First-principles data

At the GGA-PBEsol level, Ti5WCu2 in I4/mmm shows a volume of 14.9 Å³/atom.
When LiGaS2 (Pna21) is measured, the volume is 20.01 Å³/atom (diffraction). According to GGA-PBEsol, lithium gallium disulfide (LiGaS₂) in I-42d has a volume of 19.7 Å³/atom.
According to GGA-PBEsol, Ag₂CuAsTe₄ in I-4 (ε_biax = +1% in the (110) plane) has a volume of 29.0 Å³/atom.
At the r²SCAN+SOC level, Ge7Si5C2 in R3m shows a volume of 18.6 Å³/atom.
At the GGA-PBEsol level, VAu in P2/m shows a volume of 14.8 Å³/atom.
According to GGA-PBEsol, RbAuSe2 in P4/mbm has a volume of 29.0 Å³/atom.
At the EAM (force field) level, TiPtPd₂ in Cmcm shows a volume of 15.6 Å³/atom.
According to HSE06 hybrid DFT, Ca₂SnBi in P4/mmm has a volume of 29.6 Å³/atom.